Formula & Symmetry & System & Functional & Result & lab value \\
\hline
L12 CrNi$_3$ & - & ε_[001] = -1%, uniaxial & GGA-PBEsol & net magnetic moment 0.53 μB per atom & - \\
CoGe$_2$ & Cmce & biaxially strained by +3% in the (100) plane & r²SCAN & volume 14.7 Å³ per atom & - \\
In2AlGaS4 & Cm & +1% biaxial strain in the (010) plane & r²SCAN & calculated band gap 1.37 eV & - \\
LiNbTeO6 & R3 & - & r²SCAN & lattice constant a 5.119 Å; lattice constant c 13.46 Å; density 5.277 g/cm³; mean distance to the nearest neighbour 1.917 Å & - \\
CsRb$_2$Bi & Fm-3m & - & GGA-PBEsol & formation energy -0.37 eV per atom & - \\
In$_2$Al$_3$As$_3$Sb$_2$ & Imm2 & - & GGA-PBEsol & bulk modulus 58 GPa & - \\
CaPd$_2$Ge$_2$ & I4/mmm & - & r²SCAN & lattice constant a 4.287 Å; lattice constant c 10.19 Å; density 7.061 g/cm³; mean distance to the nearest neighbour 2.659 Å & a = 4.322, c = 9.967 Å (ThCr2Si2-type tetragonal, 300 K, powder XRD) \\
SnPS3 & R-3 & - & DFT-LDA & volume 22.5 Å³ per atom & SnPS3 (P21/c): volume = 22.66 Å³/atom (diffraction) \\
ZrS & P4/nmm & biaxially strained by -1% in the (001) plane & DFT-LDA & density of states within about 0.2 eV of the Fermi level 0.656 states/eV per atom; mean Fermi velocity 5.012 10⁵ m/s; energy relative to the unstrained cell 4.022 meV/atom; mean in-plane stress, positive in tension -3.687 GPa & - \\
Mg$_2$SiSe$_4$ & Fd-3m & pressurized to 1.5 GPa & r²SCAN & volume 21.7 Å³ per atom & - \\
Sr$_4$OSe$_3$ & R-3m & - & SevenNet-l3i5 (machine-learned potential) & shear modulus (Hill average) 19.87 GPa; Young's modulus (Hill average) 52.20 GPa; elastic constant C11 65.61 GPa; elastic constant C12 42.45 GPa; elastic constant C13 32.12 GPa; elastic constant C33 75.25 GPa & - \\
LiAg$_2$SbS$_4$ & I-4 & - & HSE & calculated smallest direct gap 1.979 eV & - \\